CaB3O4(OH)3 (P21/c): theory against experiment

Volume. Calculations give 8.66 Å³/atom with DFT (r2SCAN) and 8.56 Å³/atom with r²SCAN0. In the lab it is 8.75 Å³/atom (diffraction).